DFT results

compound  symmetry  system  functional  remark  result  experiment
tetragonal As3Ga2In  P-4m2, No. 115  Al-on-Ga substitution (Al_{Ga}) (site 2 of 3), on 1 of 8 sublattice sites  HSE06  -  calculated width of the largest electronic gap close to EF 0.915 eV; calculated HOMO-LUMO gap 0.915 eV  -
rhombohedral AlO6ScY2  R-3, No. 148  Ti-on-Sc substitution (Ti_{Sc}), on 1 of 4 sublattice sites  r2SCAN  -  calculated width of the largest electronic gap close to EF 3.326 eV; calculated HOMO-LUMO gap 1.012 eV  -
chalcopyrite silver aluminum selenide  -  Co-on-Al substitution (Co_{Al}), x_Co = 10%  HSE06  doubtful: the moment doesn't fit the electron count, so bands are partly filled on this k-mesh  calculated width of the largest electronic gap close to EF 2.033 eV; calculated HOMO-LUMO gap 0.000 eV; cell spin magnetic moment 3.759 μB; maximum site-projected spin moment 2.540 μB  undoped AgAlSe2 (I-42d): band gap 2.55 eV
ZnTe  P6422  Hg substituting for Zn, 8.33% Hg  M06-SX  -  calculated width of the largest electronic gap close to EF 1.162 eV; calculated HOMO-LUMO gap 1.162 eV  undoped ZnTe (zincblende, F-43m): band gap 2.3 eV
monoclinic CuLaSe2  P2_1/c, No. 14  P-on-Se substitution (P_{Se}) (5-fold site), x_P = 6.25%  LDA  -  calculated width of the largest electronic gap close to EF 0.659 eV; calculated HOMO-LUMO gap 0.000 eV  -
LiNbO3-type zinc metagermanate  -  Hf-on-Zn substitution (Hf_{Zn}), on 1 of 8 sublattice sites  HSE06  -  calculated width of the largest electronic gap close to EF 3.266 eV; calculated HOMO-LUMO gap 3.266 eV  -
monoclinic AgF6FeK  C2, No. 5  neutral F vacancy (V_{F}) (site 1 of 3), 27-atom host supercell  HSE06  doubtful: two programs disagree under PBEsol  calculated width of the largest electronic gap close to EF 1.958 eV  -
monoclinic Ba2F4O3W  Cc, No. 9  Cl-on-F substitution (Cl_{F}) (site 3 of 4), on 1 of 16 sublattice sites  DSH  -  calculated width of the largest electronic gap close to EF 6.532 eV; calculated HOMO-LUMO gap 6.532 eV  -
tetragonal AlBCu2Se4  I-4, No. 82  Ni-on-B substitution (Ni_{B}), on 1 of 4 sublattice sites  HSE06  doubtful: the run may have ended in a false, metastable or unconverged electronic or spin state  calculated width of the largest electronic gap close to EF 1.425 eV; calculated HOMO-LUMO gap 0.000 eV; cell spin magnetic moment 1 μB; maximum site-projected spin moment 1.004 μB  -
thoreaulite (O6SnTa2)  -  -  r2SCAN+rVV10  -  calculated width of the largest electronic gap close to EF 2.395 eV; calculated HOMO-LUMO gap 2.395 eV  -
hexagonal KLaO2  P6_3/mmc, No. 194  Au-on-K substitution (Au_{K}), on 1 of 8 sublattice sites  DD-r2SCANH  -  calculated width of the largest electronic gap close to EF 6.115 eV; calculated HOMO-LUMO gap 6.115 eV  -
chalcopyrite magnesium silicon phosphide  -  Hf-on-Mg substitution (Hf_{Mg}), on 1 of 10 sublattice sites  HSE06  -  calculated width of the largest electronic gap close to EF 1.452 eV; calculated HOMO-LUMO gap 0.134 eV; cell spin magnetic moment 1.999 μB; maximum site-projected spin moment 0.806 μB  undoped MgSiP2 (I-42d): band gap 2.2 eV
epsilon-indium monoselenide  -  Sr-on-In substitution (Sr_{In}) (site 2 of 2), on 1 of 16 sublattice sites  HSE06+D3  -  calculated width of the largest electronic gap close to EF 0.763 eV; calculated HOMO-LUMO gap 0.763 eV; cell spin magnetic moment 1 μB; maximum site-projected spin moment 0.201 μB  undoped InSe (P-6m2): band gap 1.31 eV (4 K, near-band-edge photoluminescence peak)
MnSe  I-4m2  Cu substituting for Mn, 1 in 16  DSH  doubtful  calculated width of the largest electronic gap close to EF 2.994 eV  undoped MnSe (NaCl type, Fm-3m): band gap 2.5 eV
monoclinic ordered Sn0.4Ge0.6S0.2Te0.8  Cm, No. 8  -  HSE06  -  calculated width of the largest electronic gap close to EF 0.800 eV; calculated HOMO-LUMO gap 0.800 eV  -
triclinic Bi2Sb4Se4Te5  P1, No. 1  -  r2SCAN+D3(BJ)  -  calculated width of the largest electronic gap close to EF 0.251 eV; calculated HOMO-LUMO gap 0.251 eV  -
monoclinic ordered Cd0.8Zn0.2Te  Cm, No. 8  neutral Cd vacancy (V_{Cd}) (site 4 of 4), 30-atom host supercell  AM05  -  calculated width of the largest electronic gap close to EF 0.832 eV; calculated HOMO-LUMO gap 0.000 eV  Cd0.8Zn0.2Te (alloy, F-43m): optical gap 1.57 eV (300 K, transmission cut-on energy, optical transmission)
LaAgCdP2  P3m1  Mg substituting for Ag, 1 in 9  HSE06  -  calculated width of the largest electronic gap close to EF 1.083 eV; calculated HOMO-LUMO gap 0.000 eV  -
monoclinic Al2F2K2O3  C2/m, No. 12  P-on-O substitution (P_{O}) (4-fold site), on 1 of 12 sublattice sites  HSE06  -  calculated width of the largest electronic gap close to EF 2.060 eV; calculated HOMO-LUMO gap 2.060 eV; cell spin magnetic moment 1 μB; maximum site-projected spin moment 0.446 μB  -
monoclinic HIOSr  C2/m, No. 12  Br-on-I substitution (Br_{I}), x_Br = 12.5%  r2SCAN  -  calculated width of the largest electronic gap close to EF 4.478 eV; calculated HOMO-LUMO gap 4.478 eV  -
MgSc2GeO6  R3  Zr substituting for Sc (site 1 of 2), 1 in 14  HSE06  -  calculated width of the largest electronic gap close to EF 5.399 eV; calculated HOMO-LUMO gap 0.811 eV; cell spin magnetic moment 1 μB; maximum site-projected spin moment 0.389 μB  -
trigonal CdMgSe3Zn  P3m1, No. 156  In-on-Zn substitution (In_{Zn}) (site 2 of 2), on 1 of 6 sublattice sites  HSE06  -  calculated width of the largest electronic gap close to EF 1.385 eV; calculated HOMO-LUMO gap 0.000 eV  -
CsLi2H3O3  P21/m  K substituting for Cs, 1 in 4  RS-DDH  -  calculated width of the largest electronic gap close to EF 8.016 eV; calculated HOMO-LUMO gap 8.016 eV  -
monoclinic indium germanate  -  -  r2SCAN-L  -  calculated width of the largest electronic gap close to EF 2.372 eV; calculated HOMO-LUMO gap 2.372 eV  band gap 4.43 eV
ilmenite-type calcium stannate  -  Ru-on-Sn substitution (Ru_{Sn}), on 1 of 8 sublattice sites  r2SCAN0  doubtful  calculated width of the largest electronic gap close to EF 3.557 eV  undoped CaSnO3 (R-3): band gap 4.4 eV (powder, optical absorption)
monoclinic GdO2  C2/m, No. 12  -  r2SCAN  -  calculated width of the largest electronic gap close to EF 3.614 eV; calculated HOMO-LUMO gap 3.614 eV  -
monoclinic zinc tungstate  -  Fe-on-W substitution (Fe_{W}), on 1 of 4 sublattice sites  HSE06  -  calculated width of the largest electronic gap close to EF 1.664 eV; calculated HOMO-LUMO gap 0.459 eV; cell spin magnetic moment 2 μB; maximum site-projected spin moment 2.492 μB  -
monoclinic GdKO3Pd  C2/m, No. 12  -  DSH  -  calculated width of the largest electronic gap close to EF 3.724 eV; calculated HOMO-LUMO gap 3.724 eV; maximum site-projected spin moment 6.981 μB  -
triclinic GeH2K3NO3  P-1, No. 2  -  HSE06  -  calculated width of the largest electronic gap close to EF 4.891 eV; calculated HOMO-LUMO gap 4.891 eV  -
CaTi2O4-type magnesium aluminate  -  Ta-on-Al substitution (Ta_{Al}), on 1 of 12 sublattice sites  PBEsol  -  calculated width of the largest electronic gap close to EF 3.519 eV; calculated HOMO-LUMO gap 0.147 eV  -
monoclinic ordered Mg0.5Zn0.5Ga2O4  C2/m, No. 12  neutral O vacancy (V_{O}) (next to 3 Ga and 1 Zn), 28-atom host supercell  r2SCAN  -  calculated width of the largest electronic gap close to EF 1.591 eV; calculated HOMO-LUMO gap 1.591 eV  undoped Mg0.5Zn0.5Ga2O4 (alloy, spinel, Fd-3m): band gap 4.75 eV (single crystal)
Sb2Te3 (antimony telluride)  -  sheet  HSE06  -  calculated width of the largest electronic gap close to EF 1.083 eV; calculated HOMO-LUMO gap 1.083 eV  -